DFT results

Task: estimate the r2SCAN result for KGaSiO4 (P63).
Answer: formation energy -2.6 eV atom⁻¹

Task: estimate the PBE result for TaNbMo2As4 (Pm) (-2.4% biaxial strain in the (001) plane).
Answer: lattice constant a 5.971 Å, lattice parameter b 3.372 Å, unit-cell edge length c 6.686 Å, ρ 9.441 g/cm^3, average distance from each atom to its closest neighbor 2.542 Å and minimum first-shell coordination distance d_min of Ta 2.565 Å

Task: estimate the PBEsol result for YScSi2O7 (C2) (shear strain of +1.8% between the [010] and [100] directions).
Answer: theoretical minimum direct energy gap 4.948 eV

Q: What does PET-OMat-S (machine-learned potential) give for CsRbSn2Br6 (P4/mmm)?
A: The V/N is 41 Å³ per atom.

Task: estimate the r2SCAN result for LaAgO3 (Pm-3m).
Answer: formation energy -1.8 eV atom⁻¹

Q: What does LDA give for magnesium titanate (MgTiO3) (P4mm)?
A: The V/N is 12 Å³ per atom.
Experiment gives MgTiO3 (R-3) a volume of 10.25 Å³/atom (diffraction).

Task: estimate the vdW-DF-C09 result for Ru2PdNi2Si10 (R3m).
Answer: theoretical VBM–CBM gap 0.0 eV

Q: What does PBE+D3(BJ) give for TiMo2VS8 (P-6m2)?
A: The V/N is 17 Å³ per atom.

Task: estimate the PBE result for ordered AlP0.75As0.25 (Amm2).
Answer: V/N 21 Å³ per atom

Task: estimate the LDA result for HfZrTi2O8 (P2) (remark: doubtful: it includes the strain energy of another functional's geometry).
Answer: formation energy -3.6 eV atom⁻¹

Q: What does PBEsol give for PbCdTe2O6 (Pm)?
A: The average electron effective mass is 1.47 mₑ.

Task: estimate the HSE06@PBE result for BaSrZr2O6 (Cmcm) (ε_biax = +0.8% in the (001) plane).
Answer: theoretical minimum direct energy gap 5.286 eV

Task: estimate the RPBE result for Sr2Ti2Sb2OF2 (I4/mmm) (ε_biax = +1% in the (001) plane).
Answer: V/N 21 Å³ per atom

Q: What does LDA give for ilmenite sodium niobate (remark: doubtful)?
A: The hole eff. mass (directional harmonic avg.) is 2.595 mₑ.

Task: estimate the PBE result for cubic calcium titanate (at 1.5 gigapascals) (remark: doubtful).
Answer: hole eff. mass (directional harmonic avg.) 1.147 mₑ

Task: estimate the PBE+D3(BJ) result for arsenic (As) (Imma) (at 2 gigapascals).
Answer: average DOS within approximately ±0.4 eV of the Fermi level 0.143 states/eV per atom and H − H(Cmce) -45.84 meV/atom

Q: What does PBE give for Al4P2AsSb (Pmm2) (ε_[100] = +1%, uniaxial)?
A: The lattice constant a is 4.095 Å, the lattice parameter b is 8.121 Å, the unit-cell edge length c is 5.707 Å, the ρ is 3.207 g/cm^3, the average distance from each atom to its closest neighbor is 2.457 Å and the minimum first-shell coordination distance d_min of Al is 2.425 Å.

Task: estimate the PET-OMAD-S (machine-learned potential) result for HfTi3Si4 (Pmmm) (+2% uniaxial strain along [010]).
Answer: V/N 15 Å³ per atom

Q: What does PBE+D3(BJ) give for Hf2SSe2Te (P3m1) (ε_biax = +2.4% in the (0001) plane)?
A: The average DOS within approximately ±0.2 eV of the Fermi level is 0.154 states/eV per atom, the E_strained − E_unstrained is 8.703 meV/atom and the average in-plane stress (σxx + σyy)/2 (tensile > 0) is 2.449 GPa.

Task: estimate the r2SCAN result for zinc-blende aluminum antimonide.
Answer: bulk modulus K 56 GPa
When it is measured, the bulk modulus is 58.2 GPa (zincblende).

Q: What does HSE06 give for BaSr2Sn3O9 (P4/mmm)?
A: The theoretical minimum direct energy gap is 3.571 eV.

Task: estimate the PBE result for NbTi2TaC4 (Pmmm) (at 16 gigapascals).
Answer: theoretical VBM–CBM gap 0.0 eV

Q: What does PET-OMat-S (machine-learned potential) give for Ge3C (R3m)?
A: The min. optical phonon freq. at Γ (imag. as negative) is 86.73 cm-1.

Task: estimate the RPBE result for Hf2ZrSe6 (P-3m1) (remark: doubtful).
Answer: average DOS within approximately ±0.2 eV of the Fermi level 0.275 states/eV per atom

Task: estimate the HSE06 result for Ni4TiSiO8 (F-43m) (cell parameters taken from Ni4TiGeO8).
Answer: maximum spin magnetic moment on a single atom 1.700 μB

Task: estimate the LDA result for AgSe (Fm-3m).
Answer: V/N 19 Å³ per atom

Task: estimate the Stillinger-Weber (force field) result for zinc-blende ZnS (shear strain of +3% between the [110] and [001] directions) (remark: without LO-TO splitting).
Answer: highest optical phonon frequency at Γ 475 cm-1
Experiment gives unstrained ZnS (F-43m) a highest zone-centre phonon of 277 cm⁻¹ (Raman scattering at room temperature).

Q: What does r2SCAN give for RuCoIrTiSi8 (Pmm2)?
A: The average DOS within approximately ±0.4 eV of the Fermi level is 0.229 states/eV per atom.

Q: What does PBE give for Pt5InAs (P4/mmm) (ε_biax = +2% in the (100) plane)?
A: The unit-cell edge length c is 7.298 Å, the ρ is 16.20 g/cm^3, the average distance from each atom to its closest neighbor is 2.641 Å, the minimum first-shell coordination distance d_min of As is 2.528 Å, the maximum distance from As to its first-shell neighbors is 2.589 Å and the strain component in the direction normal to (100) is -2.575 %.
When unstrained Pt5InAs (P4/mmm) is measured, a = 3.998, c = 7.06 Å (powder XRD).

Q: What does SCAN give for a two-dimensional crystal of bismuth sulfide (Bi2S3) (in-plane εxx = εyy = +1%)?
A: The theoretical VBM–CBM gap is 1.6 eV.

Task: estimate the PBEsol result for HfTi2NbN4 (P2/m) (at 8 GPa).
Answer: lattice constant a 5.251 Å, lattice parameter b 3.029 Å, unit-cell edge length c 5.265 Å, ρ 8.892 g/cm^3, average distance from each atom to its closest neighbor 2.125 Å and minimum first-shell coordination distance d_min of Ti 2.104 Å

Q: What does PBE give for Zr2VN3 (P-3m1) (remark: doubtful)?
A: The formation energy is -1.4 eV atom⁻¹.